Computed values

crystal; symmetry; case; theory; remark; result; experiment
Hf2 Li1 N1 Zr1; P4/mmm, No. 123; -; HSE06; -; lowest q = 0 optical phonon frequency ν_opt (minus sign if imaginary) 115.9 cm⁻¹; -
ZrO2; P42/nmc; at 20 GPa; PBEsol; without LO-TO splitting; highest optical phonon frequency at Γ 723 cm⁻¹; ZrO2 (tetragonal, P42/nmc) at ambient pressure: highest zone-centre phonon 648 cm⁻¹ (powder, Raman spectroscopy)
NbZnPt2; P4/mmm; -; MS-B86bl; -; "density of states within about 0.2 eV of the Fermi energy 0.695 states/eV per atom; avg. Fermi velocity v_F 3.573 10⁵ m/s"; -
V3Mo2; R-3m; -2.25% uniaxial strain along [0001]; PBEsol; -; lowest q = 0 optical phonon frequency ν_opt (minus sign if imaginary) 211.2 cm⁻¹; -
BaCdH2O2At2; Cm; -; HSE06; without LO-TO splitting; highest optical phonon frequency at Γ 3792 cm⁻¹; -
Ir1 Ni1 Pt1 Ta1; I4̄m2, No. 119; -; HSE06; -; average volume per atom 14 Å3/atom; -
Al3 Cu1 Fe2; P4/mmm, No. 123; under uniaxial strain of +0.75% in the [110] direction; PBEsol; -; net spin moment 0.1 μB per atom; -
HfTiBS; P-3m1; -; MACE-MPA-0 (machine-learned potential); -; ΔE_f -1.1 eV atom⁻¹; -
Be1 K2 O2; I4/mmm, No. 139; -; r2SCAN; -; ΔE_f -2.0 eV atom⁻¹; -
NbBSe; R-3m; -; PBEsol+DMFT; -; computed band gap E_g 0.0 eV; -
Cu5 Ga1; Cmmm, No. 65; +2% biaxial strain parallel to (001); PBEsol; -; "density of states within about 0.2 eV of the Fermi energy 0.333 states/eV per atom; average of the two in-plane principal stresses (tension taken as positive) 2.447 GPa"; -
Hf3 S8 Sr2; C2/m, No. 12; -; MVS; -; computed band gap E_g 2.3 eV; -
Ag2 S4 Sc1 Y1; Cmm2, No. 35; -; HSE06; -; average distance from Sc to its 6 nearest neighbors 2.647 Å; -
Al3 Ga1 O8 Si1; Cm, No. 8; -; MACE-MPA-0 (machine-learned potential); -; average volume per atom 10 Å3/atom; -
B2 RuHf; Pm-3m; -; PBEsol; -; average volume per atom 16 Å3/atom; volume 16.77 Å³/atom (diffraction)
wurtzite manganese(II) oxide; -; -; r2SCAN; not the ground state; average volume per atom 14 Å3/atom; volume 13.26 Å³/atom (diffraction)